First-principles data

## CsLuC2O6 (space group No. 15), at 10 GPa
MS2 results
calculated bandgap: 5.07 eV

## FeSb (space group No. 194)
CHGNet 0.3.0 (machine-learned potential) results
V/N: 17.6 Å³ per atom

## Fe8Ni15C6 (space group Fm-3m)
PBE results
V/N: 9.6 Å³ per atom

## SrTiO3 (space group No. 99)
PBEsol results
remark: without LO-TO splitting
ω_max(Γ): 543 1/cm
lab value: SrTiO3 (cubic perovskite, Pm-3m): highest zone-centre phonon 546 cm⁻¹ (earlier experimental reports)

## Sc3In2N5 (space group No. 166)
HSEsol results
calculated bandgap: 2.28 eV

## K4ZnP2 (space group No. 166)
PBE results
calculated density: 1.925 g/cc
average nearest-neighbour interatomic distance: 2.852 Å
unit-cell parameter a: 5.675 Å
c-axis lattice parameter: 26.32 Å
mean distance d_avg of the 2 nearest atoms from the Zn site: 2.223 Å
lab value: a = 5.664 Å (single crystal, single-crystal X-ray diffraction)

## Pb3SnO4 (space group No. 6), biaxially strained by -1% in the (001) plane
LDA results
calculated bandgap: 1.40 eV

## SrAu2 (space group No. 191), -1.5% biaxial strain parallel to (0001), zero out-of-plane strain
PET-OMAD-S (machine-learned potential) results
remark: without LO-TO splitting
ω_max(Γ): 145 1/cm

## NbTaAl6 (space group No. 12)
PBEsol results
D(E) averaged from about 0.2 eV below to about 0.2 eV above EF: 0.135 states/eV per atom

## V3Sn (space group No. 194), in the unit cell of Ti3Sn
PBEsol results
D(E) averaged from about 0.2 eV below to about 0.2 eV above EF: 1.439 states/eV per atom

## Ge2SbGaTe5 (space group No. 156), biaxially strained by -1.2% in the (0001) plane
RPBE results
D(E) averaged from about 0.2 eV below to about 0.2 eV above EF: 0.292 states/eV per atom

## Sc3GaH12 (space group No. 166)
r2SCAN results
polycrystalline shear modulus in the Voigt-Reuss-Hill approximation: 15.09 GPa
E_VRH: 38.34 GPa
elastic stiffness c11: 55.45 GPa
elastic stiffness c12: 18.15 GPa
elastic stiffness c13: 8.35 GPa